Simulation summary

[r²SCAN] lead bromide hydroxide (Pnma, orthorhombic): volume = 19.3 Å³ per atom
[r2SCAN+rVV10] plumbous oxide (Aem2, orthorhombic): volume = 18.7 Å³ per atom [experiment: PbO (P4/nmm): volume = 19.83 Å³/atom (295 K, diffraction)]
[r2SCAN+rVV10] Ge2SeS (R3m): volume = 24.9 Å³ per atom
[r²SCAN] BaBiO(BO3) (Pnma): volume = 15.4 Å³ per atom